First-principles data

* monoclinic aluminium niobate: r²SCAN+D4 (remark: without LO-TO splitting) highest phonon wavenumber at q = 0 (without LO–TO splitting) 941 cm^-1
* Pr6O7Se2 (space group P31m): r2SCAN meta-GGA (remark: without LO-TO splitting) highest phonon wavenumber at q = 0 (without LO–TO splitting) 503 cm^-1
* anatase-type zirconium dioxide: r2SCAN meta-GGA (remark: without LO-TO splitting) highest phonon wavenumber at q = 0 (without LO–TO splitting) 621 cm^-1 [measured: ZrO2 (monoclinic, P21/c): highest zone-centre phonon = 757 cm⁻¹ (highest Raman-active mode, Raman spectroscopy)]
* silver(I) bromide (space group Cmmm): r2SCAN meta-GGA (remark: without LO-TO splitting) highest phonon wavenumber at q = 0 (without LO–TO splitting) 119 cm^-1 [measured: AgBr (Fm-3m): highest zone-centre phonon = 79 cm⁻¹ (290 K, far-infrared reflection)]
* VO4Cl (space group C2): r2SCAN meta-GGA (remark: without LO-TO splitting) highest phonon wavenumber at q = 0 (without LO–TO splitting) 1044 cm^-1
* TlAsTe2 (space group P2/c): r2SCAN meta-GGA (remark: without LO-TO splitting) highest phonon wavenumber at q = 0 (without LO–TO splitting) 170 cm^-1
* NbCs3O4 (space group I-42m): r2SCAN meta-GGA (remark: without LO-TO splitting) highest phonon wavenumber at q = 0 (without LO–TO splitting) 806 cm^-1
* Ni3Na2S4 (space group R-3m): r2SCAN meta-GGA (remark: without LO-TO splitting) highest phonon wavenumber at q = 0 (without LO–TO splitting) 388 cm^-1
* SnLiBr3 (space group P63): r²SCAN+rVV10 (remark: without LO-TO splitting) highest phonon wavenumber at q = 0 (without LO–TO splitting) 300 cm^-1
* LuLiO2 (space group I41/amd): HSE06 hybrid DFT (remark: without LO-TO splitting) highest phonon wavenumber at q = 0 (without LO–TO splitting) 532 cm^-1
* ReVO6 (space group C2): r2SCAN meta-GGA (remark: without LO-TO splitting) highest phonon wavenumber at q = 0 (without LO–TO splitting) 1040 cm^-1
* ordered CuAs1.5P0.5 (space group P-1): r2SCAN meta-GGA (remark: without LO-TO splitting) highest phonon wavenumber at q = 0 (without LO–TO splitting) 361 cm^-1
* BeNaH3 (space group P212121): HSE06 hybrid DFT (remark: without LO-TO splitting) highest phonon wavenumber at q = 0 (without LO–TO splitting) 1884 cm^-1
* lead(II) fluoride (space group P-62m): r2SCAN meta-GGA (remark: without LO-TO splitting) highest phonon wavenumber at q = 0 (without LO–TO splitting) 366 cm^-1 [measured: PbF2 (Fm-3m): highest zone-centre phonon = 257 cm⁻¹ (300 K, Raman scattering)]
* AlVBPO8 (space group P2): r2SCAN meta-GGA (remark: without LO-TO splitting) highest phonon wavenumber at q = 0 (without LO–TO splitting) 1174 cm^-1
* ordered Na0.5Li0.5F (space group R3m): r²SCAN+rVV10 (remark: without LO-TO splitting) highest phonon wavenumber at q = 0 (without LO–TO splitting) 671 cm^-1